compound, space group, case, expt., theory, remark, result
CsCa2InCl6, #146, -, -, LDA, -, E_f -2.21 eV/atom
In3IrAu2, #123, -, -, vdW-DF-cx, -, E_f -0.03 eV/atom
Ti3Co2Ga3, P-62m, -, -, BEEF-vdW, -, V/N 14.6 Å³ per atom
CsInZrF6, #5, -, -, r2SCAN, doubtful: it relaxed to a cell whose proportions differ from the given one's by over 8%, E_f -3.33 eV/atom
VZr2, #191, -, -, PBEsol, -, longitudinal acoustic velocity (polycrystalline average) 4.905 km s⁻¹; vt (polycrystal) 2.450 km s⁻¹; elastic Debye temperature θD 307.6 K
ordered Si0.125Ge0.875, #115, -, -, r2SCAN+SOC, -, calculated lowest direct band-gap energy E_dir 0.676 eV
HfIr2Si2, #139, -, -, optB88-vdW, -, E_f -0.76 eV/atom
ordered PbS0.2Se0.6Te0.2, #160, -, -, r2SCAN, -, V/N 29.9 Å³ per atom
antiperovskite La3InO, -, -, -, PBEsol, -, E_f -1.49 eV/atom
NaCl-type gallium telluride, -, +1.5% (001) biaxial strain, -, LDA, -, density of electronic states g(E) within roughly 0.2 eV on either side of the Fermi level 0.402 states/eV per atom; ⟨vF⟩ 11.29 10⁵ m/s; strain energy 3.599 meV/atom; mean in-plane stress σ∥ (positive = tensile) 1.644 GPa
Co2PdSn4, #166, +0.75% (0001) biaxial strain, -, PBEsol, -, lowest ω_opt(Γ) (< 0 if imaginary) 91.53 cm^-1
Na4BrF3, #221, -, -, SCAN+rVV10, doubtful: the cell and its end members may not have kept one structure, "energy of mixing ΔE_mix (reference states: NaF and NaBr, both in space group Fm-3m) 242.9 meV/atom"
WPd2Ag, P4/mmm, -, -, HSE06, -, E_f -0.05 eV/atom
CsHHfF6, #1, -, -, HSE06, without LO-TO splitting, maximum zone-center phonon frequency (no LO-TO splitting) 1538 cm^-1
AlCu, #141, -, AlCu (C2/m): resistivity 8.7 μΩ cm (295 K); AlCu (body-centered orthorhombic): resistivity 11.4 μΩ cm, r2SCAN, -, phonon-limited in-plane resistivity ρab at room temperature 6.372 μΩ-cm; phonon contribution to the c-axis resistivity at room temperature 7.983 μΩ-cm; λ 0.339; electron MFP at room temperature 12.85 nm
AgZr2Al, #123, -, -, EAM (force field), -, elastic stiffness coefficient c44 35.68 GPa; ν (Hill average) 0.401; longitudinal acoustic velocity (polycrystalline average) 4.422 km s⁻¹; vt (polycrystal) 1.796 km s⁻¹; elastic Debye temperature θD 220.9 K